Computed values

Compound  Symmetry  Method  Result  measured
ZnGaON  No. 156  HSE  calculated lowest direct bandgap 2.65 eV; calculated band-gap energy (incl. SOC) 2.64 eV; volumetric mass density 5.90 g/cc; formation energy with respect to competing phases -5 meV atom⁻¹  -
InRhTeO6  P42nm  HSE  calculated lowest direct bandgap 2.25 eV; volumetric mass density 7.09 g/cc; formation energy with respect to competing phases 37 meV atom⁻¹  -
AgGaSi2As4  No. 7  r²SCAN  calculated lowest direct bandgap 0.72 eV  -
Cu2ZnTiSe4  P-42m  HSE  calculated lowest direct bandgap 1.92 eV  -
CdZnP4  No. 7  HSE  calculated lowest direct bandgap 2.46 eV  -
LiSc(CN2)2  No. 12  HSE  calculated lowest direct bandgap 4.18 eV; volumetric mass density 2.40 g/cc; formation energy with respect to competing phases 10 meV atom⁻¹  -
Tl4CdNb2O8  No. 81  HSE  calculated lowest direct bandgap 2.92 eV; calculated band-gap energy (incl. SOC) 2.61 eV  -
K4(O2)F2  C2/m  HSE  calculated lowest direct bandgap 4.01 eV  -
Na2Si2O5  No. 80  HSE  calculated lowest direct bandgap 6.14 eV  -
InGa3N4  No. 31  r²SCAN  calculated lowest direct bandgap 1.54 eV  InGa3N4 (alloy, P63mc): band gap 2.55 eV (film, 105 nm, 295 K, optical transmission)
(NO)(PF6)  No. 8  HSE06+D3  calculated lowest direct bandgap 4.75 eV; volumetric mass density 2.60 g/cc; formation energy with respect to competing phases -46 meV atom⁻¹  -
Nb2Se9  No. 2  HSE  calculated lowest direct bandgap 1.52 eV  -
ZnTa2O6  No. 137  r2SCANh  calculated lowest direct bandgap 4.33 eV; calculated band-gap energy (incl. SOC) 4.14 eV; volumetric mass density 8.11 g/cc; formation energy with respect to competing phases 47 meV atom⁻¹  ZnTa2O6 (Pbcn): band gap 4.36 eV
BeI2  No. 142  HSE06+D3  calculated lowest direct bandgap 4.70 eV; calculated band-gap energy (incl. SOC) 4.31 eV; volumetric mass density 4.69 g/cc; formation energy with respect to competing phases -622 meV atom⁻¹  BeI2 (phase not stated): density 4.325 g/cm³
Lu2CrTh3O12  No. 111  HSE  calculated lowest direct bandgap 3.53 eV  -
CaZnSbBr  P-3m1  HSE  calculated lowest direct bandgap 1.05 eV  -